Computed values

compound  symmetry  case  experiment  functional  remark  result
SnO  -  two-dimensional crystal  -  GLLB-SC  doubtful  directional harmonic mean hole mass ⟨1/mh*⟩⁻¹ 1.309 mₑ
Ba2ScNbO6  P4/mmm, tetragonal  uniaxially strained by +1% along [110], zero transverse strain  -  DFT-PBE  -  strain energy per atom 1.102 meV per atom; applied uniaxial stress (σ > 0 for tension) 2.700 GPa
Fe3CoPdNi7  Pmm2, orthorhombic  +1.5% equibiaxial strain in (001), other strain components zero  -  DFT-PBEsol  -  density of states within about 0.4 eV of the Fermi energy 0.851 states/eV per atom; spin polarisation of the electronic states near the Fermi level -57.67 %; max. atomic spin moment ms 2.958 μ_B; strain energy per atom 6.776 meV per atom; average of the two in-plane principal stresses (tension taken as positive) 6.653 GPa
1T-HfS2  P-3m1  +3% biaxial strain in the (0001) plane  unstrained HfS2 (CdI2 type, P-3m1): static permittivity = 20.5 (in the basal plane, 298 K, from oscillator fit to reflectance, infrared reflectance)  PBE+D3(BJ)  -  static dielectric constant κ 31.3
SrNbO3  Pnma, orthorhombic  -  a = 5.689 Å (orthorhombic perovskite, powder, a, setting, diffraction, on the paper's own axes)  DFT-PBEsol  -  mass density 5.885 g/cm³; average nearest-neighbor distance 2.141 angstrom; lattice parameter a 5.667 angstrom; cell length b 8.027 angstrom; cell length c 5.671 angstrom; mean distance between the niobium site and the 6 closest atoms 2.017 angstrom
CdSc2S4  I-4, tetragonal  -  CdSc2S4 (spinel, Fd-3m): optical gap = 2.3 eV (optical absorption)  HSE03  -  calculated band gap 3.24 eV
Fe2IrNi3B6  Amm2, orthorhombic  -  -  SevenNet-0 (machine-learned potential)  doubtful: it relaxed to a cell whose proportions differ from the given one's by over 8%  G_Hill 48.52 GPa; modulus of elasticity (Hill average) 136.7 GPa; ν (Hill average) 0.408; longitudinal acoustic velocity (polycrystalline average) 5.928 km/s; transverse sound velocity vt of the polycrystalline aggregate 2.332 km/s; Debye temperature from elastic wave velocities 386.3 K
ScGa2BN4  Pm, monoclinic  -  -  RPBE  -  calculated min. direct gap 2.622 eV
BiInCr2O6  R3, rhombohedral  -  -  PBE+U  -  max. atomic spin moment ms 2.940 μ_B
Ge3N4  I-43d, cubic  -0.75% biaxial strain parallel to (111)  -  DFT-PBEsol  doubtful  directional harmonic mean hole mass ⟨1/mh*⟩⁻¹ 1.471 mₑ
BePbSTe  R3m, rhombohedral  -  -  r2SCAN+rVV10  -  mean Fermi velocity ⟨vF⟩ 12.09 10⁵ m/s
kesterite Cu2ZnSnSe4  -  -  Cu2ZnSnSe4 (I-42m): volume = 22.93 Å³/atom (diffraction)  SevenNet-0 (machine-learned potential)  -  atomic volume 23.9 A^3/atom